ordered Sr0.5Ca0.5O2 (space group C2, monoclinic)
functional: MACE-MPA-0 (machine-learned potential)
volume: 14.3 Å³ per atom

FeAu (space group R-3m, rhombohedral)
functional: DFT-r2SCAN
volume: 15.1 Å³ per atom

IrAl2BiO8 (space group Cmmm, orthorhombic)
functional: SevenNet-l3i5 (machine-learned potential)
volume: 10.9 Å³ per atom

Mg2BeCd3Te6 (space group P3m1, trigonal)
functional: PET-MAD-S 1.6 (machine-learned potential)
volume: 32.6 Å³ per atom

InLu5N6 (space group C2/m, monoclinic)
functional: DFT-PBEsol
volume: 13.0 Å³ per atom

ZrGeO4 (space group P4/nbm, tetragonal), (001)-plane biaxial strain: -1%
functional: DFT-PBEsol
volume: 10.1 Å³ per atom
expt.: unstrained ZrGeO4 (I41/a): volume 10.41 Å³/atom (diffraction)

Ba3GeS4 (space group P4/mmm, tetragonal)
functional: MACE-MPA-0 (machine-learned potential)
volume: 31.0 Å³ per atom

MnPd11 (space group Immm, orthorhombic), (001)-plane biaxial strain: +1.6%
functional: PET-OMat-S (machine-learned potential)
remark: not the ground state
volume: 15.3 Å³ per atom